Crystal	Space group	Case	Theory	Remark	Result	measured
OsRuRh$_{8}$	P2/m	-	TM	-	formation enthalpy 0.02 eV per atom	-
Sr2Cu	C2/m	(010) surface, 8.6 Å film	r²SCAN	-	work function φ 2.70 eV	-
Ag$_{9}$Ge$_{2}$O$_{8}$I	C2/m	chlorine-on-oxygen substitution (Cl$_{O}$) (site 3 of 3), 1/16 substitution	LDA	-	average DOS within approximately ±0.4 eV of the Fermi level 0.079 states/eV per atom	-
U$_{2}$Ru$_{2}$Sn	P4/mbm	-	r²SCAN	-	average DOS within approximately ±0.4 eV of the Fermi level 1.829 states/eV per atom	-
Y$_{2}$InSn$_{2}$	P4/mbm	neutral yttrium-on-indium antisite defect (Y$_{In}$), 30-atom supercell, elemental reference states	HSE06	doubtful: it includes the strain energy of another functional's geometry	formation energy E$_{f}$ -1.24 eV	-
double perovskite Ba$_{2}$MgMoO$_{6}$	-	gold-on-magnesium substitution (Au$_{Mg}$), 1/4 substitution	r²SCAN	doubtful	net spin magnetic moment per cell 0.999 Bohr magnetons; maximum local spin moment 0.524 Bohr magnetons	-
(110) La$_{3}$Ag$_{2}$Zn surface	P4/mmm	5.3-Å-thick slab	HSE06	-	calculated energy gap 0.00 eV	-
(110) ScZrRuCo surface	F$\bar{4}$3m	6.7-Å-thick slab	PBEsol	doubtful	average DOS within approximately ±0.2 eV of the Fermi level 0.989 states/eV per atom	-
(001) Ag$_{6}$Al surface	C2/m	6.3-Å-thick slab	HSE06	doubtful	work function φ 4.05 eV	-
Pd8Ag	-	(100) film, about 8 Å thick ({110} on the underlying cubic axes), with Pt for the outermost Pd	PBEsol	-	average DOS within approximately ±0.2 eV of the Fermi level 1.983 states/eV per atom	-
Mg3Y3PtSi2	P-62m	-	PBEsol	-	formation enthalpy -0.79 eV per atom	-
La$_{3}$Pd$_{2}$CuIn$_{3}$	P$\bar{6}$2m	-	PBEsol	-	calculated energy gap 0.00 eV	-
AuIn2	Fm-3m	(311) surface, 5.9 Å film	LDA	-	average DOS within approximately ±0.2 eV of the Fermi level 0.567 states/eV per atom	-
Ca$_{2}$Pd$_{3}$Zn	R$\bar{3}$m	zirconium-on-calcium substitution (Zr$_{Ca}$), 1/8 substitution	PBEsol	-	average DOS within approximately ±0.4 eV of the Fermi level 0.450 states/eV per atom	-
Li2SrAsH	Cmcm	neutral Sr vacancy, 40-atom cell, from the pure elements	r²SCAN	-	formation energy E$_{f}$ 3.80 eV	-
PdSe$_{6}$Br$_{2}$	P$\bar{1}$	tellurium-on-bromine substitution (Te$_{Br}$), 1/6 substitution	MACE-MPA-0+D3(BJ) (machine-learned potential)	-	substitutional energy 0.99 eV	-
Al$_{2}$Si$_{2}$O$_{7}$	-	(010) slab, approximately 12 Å thick, indexed in the unit cell of the ordered structure	PBEsol	-	lattice constant a 4.645 Å; lattice constant b 5.838 Å; average nearest-neighbor distance 1.673 Å; out-of-plane distance between the outermost atoms 11.04 Å	-
Pt$_{7}$Sn$_{3}$	C2/m	-	N12	-	average DOS within approximately ±0.2 eV of the Fermi level 0.269 states/eV per atom	-
In2Ga13Al9N15P9	P31m	far pair	r2SCAN+SOC	-	average DOS within approximately ±0.4 eV of the Fermi level 0.054 states/eV per atom	-
Hg$_{2}$Zn$_{2}$STe$_{3}$	Cm	neutral zinc vacancy (V$_{Zn}$) (next to 4 Te), 32-atom supercell, elemental reference states	r²SCAN	doubtful	formation energy E$_{f}$ 2.25 eV	-
2H-MoTe2	P63/mmc	Al substituting for Mo, 1 in 8	optB88-vdW	doubtful: the moment doesn't fit the electron count, so bands are partly filled on this k-mesh	calculated largest gap near E$_{F}$ 0.206 eV; calculated occupied-unoccupied gap 0.000 eV	undoped MoTe2 (2H hexagonal, P63/mmc): band gap = 0.83 eV
Ta8Pt	Fmmm	-	r2SCAN+SOC	-	average DOS within approximately ±0.2 eV of the Fermi level 0.836 states/eV per atom	-
Sc$_{2}$In$_{2}$GaN$_{5}$	Immm	cadmium-on-scandium substitution (Cd$_{Sc}$), 1/6 substitution	AK13	-	net spin magnetic moment per cell 0.959 Bohr magnetons; maximum local spin moment 0.127 Bohr magnetons	-
AgGaSTe	Cc	indium-on-gallium substitution (In$_{Ga}$), 1/8 substitution	r2SCAN+SOC	doubtful: it includes the strain energy of another functional's geometry	substitutional energy 0.05 eV	-
ordered RbI$_{1.75}$Cl$_{0.25}$	Amm2	-	r²SCAN	doubtful	direction-averaged hole mass m$_{h}$ (harmonic mean) 0.945 mₑ	-
CaMg8Y3	P3m1	Ti substituting for Y (next to 3 Ca, 12 Mg and 1 Y), 1 in 9	r²SCAN	doubtful	lattice constant a 6.073 Å; average of the 16 shortest interatomic distances from the doping site 3.559 Å; change in average atomic volume -1.246 %	-
CaLaPdCu	Pm	-	PBEsol	-	volume per atom 23.6 A^3/atom	-
Hg3Te2S	C2	-	PBEsol	-	calculated density 8.778 g/cm3; average nearest-neighbor distance 2.598 Å; lattice constant a 21.21 Å; lattice constant b 4.410 Å; cell length c 7.703 Å; conventional unit-cell parameter β 111.0 deg	-
(010) YO$_{2}$ surface	C2/m	9.3-Å-thick slab	LDA	-	IP 4.20 eV	-
Cu$_{10}$Zn$_{8}$InSn	I4/mmm	-	MACE-MPA-0 (machine-learned potential)	-	Γ-point frequency of the computational cell's topmost phonon branch 201.0 cm⁻¹	-
Sc$_{2}$S$_{2}$Se	Immm	-	PBEsol	-	volume per atom 22.0 A^3/atom	-
Ti$_{3}$Cr$_{2}$N$_{5}$	Immm	-	PET-OMat-S (machine-learned potential)	-	bulk elastic modulus 236 GPa	-